MnRhAs (P-62m) / r2SCAN / volume 15.0 Å³ per atom [experiment: volume = 15.02 Å³/atom (diffraction)]
ZrTi2C2 (No. 166) / r2SCAN / calculated band gap 0.00 eV
Zn2CrN3 (100) surface (No. 36) / r2SCAN / work function 4.55 eV
Tm3RhO6 (No. 148) / r2SCAN / energy of formation -3.24 eV per atom
In3GaP4 (P-43m) / HSE06 / calculated band gap 1.64 eV [experiment: In0.75Ga0.25P (P63mc): band gap = 1.6 eV (nanostructure, 10 K, photoluminescence assigned to band-to-band emission)]
Cs2NaYCl6 (Fm-3m), (110) surface / r²SCAN+rVV10 / ionization potential 7.19 eV
LiNi2O4 (No. 74) / HSE06 / largest atomic moment 0.85 μB / magnetisation 0.18 T / lead of parallel spins over the best other order -1 meV per magnetic atom
La2MgMnO6 (No. 148) / HSE06 / calculated least direct gap 4.31 eV / density 6.51 g/cm³ / energy above competing phases -62 meV/atom
V2PdN (P63/mmc), (10-12) surface / r2SCAN / work function 3.88 eV
CaGe (No. 63) / revTPSS / density 3.84 g/cm³ / states at Fermi level 0.43 per eV per atom
Ti8ON7 (No. 225) / r2SCAN / net moment 0.00 μB per atom
ScGaO3 (No. 12) / r2SCAN / volume 11.8 Å³ per atom
tetragonal spinel lithium manganese(III,IV) oxide / r2SCAN / energy of formation -2.13 eV per atom [experiment: LiMn2O4 (Fd-3m): formation enthalpy = -1381 kJ/mol (298 K)]
LiAgF2 (R-3m) / AFQMC on cohesion (against r²SCAN+rVV10) / correction by AFQMC to the cohesive energy -0.14 eV per atom
HBO2 (P21/c) / r²SCAN+rVV10 / density 2.17 g/cm³ / energy above competing phases -9 meV/atom / cohesive energy 5.62 eV/atom [experiment: density = 2.044 g/cm³ (β (monoclinic))]
BaEr2CoO5 (No. 71) / r²SCAN+U / energy of formation -3.19 eV per atom